Calculated properties

| compound | space group | system | method | remark | result | experiment |
|---|---|---|---|---|---|---|
| GaScY | P4/nmm | Ga(Sc)⁰ center, 24-atom host supercell, chemical potentials taken from the elemental phases | HSE06 hybrid DFT | doubtful: it includes the strain energy of another functional's geometry | defect formation energy -0.26 eV | - |
| Ge₃S₂I₂ | C2/m | 2D sheet, layer count 1 | r2SCAN meta-GGA | doubtful | harmonic mean of the directional hole effective masses 0.126 mₑ | - |
| AlN | F-43m | - | BLYP+U | - | theoretical largest gap near E_F 3.670 eV; theoretical energy gap between occupied and unoccupied states 3.670 eV | band gap 5.34 eV (zinc blende, indirect) |
| PdBr₃ | C2/m | - | r2SCAN+D3(BJ) | - | heat of formation -0.51 eV atom⁻¹ | - |
| CuBaPS₄ | I4̄ | V(P)⁰ center, 28-atom host supercell, chemical potentials taken from the elemental phases | r2SCAN meta-GGA | - | defect formation energy 1.89 eV | - |
| V2Mn3Al | P4/mmm | (110) surface, 8.1 Å film | DFT (PBEsol) | doubtful | mean density of states in a window of roughly ±0.2 eV centred on E_F 0.838 states/eV per atom; spin polarisation near the Fermi level -31.23 %; largest atomic spin magnetic moment 1.933 Bohr magnetons | - |
| InNbTi₂ | P4/mmm | - | DFT (PBEsol) | - | mean density of states in a window of roughly ±0.4 eV centred on E_F 1.058 states/eV per atom | - |
| Ba2YFe3O8 | P4/mmm | - | TM | not the ground state | mean density of states in a window of roughly ±0.4 eV centred on E_F 0.329 states/eV per atom; spin polarisation near the Fermi level -40.63 %; largest atomic spin magnetic moment 3.760 Bohr magnetons | ordered moment 3.49 μB (for Fe, 295 K, neutron powder diffraction) |
| Cu₉Hf₂Sc | C2/m | Pd(Cu) center (site 3 of 3), on 1 of 27 sublattice sites | HSE06 hybrid DFT | doubtful: it includes the strain energy of another functional's geometry | substitutional energy -1.08 eV | - |
| CaBe2N2 | I4/mcm | - | r2SCAN0 | - | theoretical largest gap near E_F 4.728 eV; theoretical energy gap between occupied and unoccupied states 4.728 eV | - |
| Ir8Ni | I4/mmm | (110) surface, 11.4 Å film | DFT (PBEsol) | - | E_surf 3.25 J m⁻² | - |
| LaBaNO | Pmc2₁ | V(N)⁰ center, supercell of 32 atoms | r2SCAN0 | - | theoretical energy gap between occupied and unoccupied states 1.082 eV; total spin magnetic moment of the cell 1 Bohr magnetons; largest atomic spin magnetic moment 0.024 Bohr magnetons | - |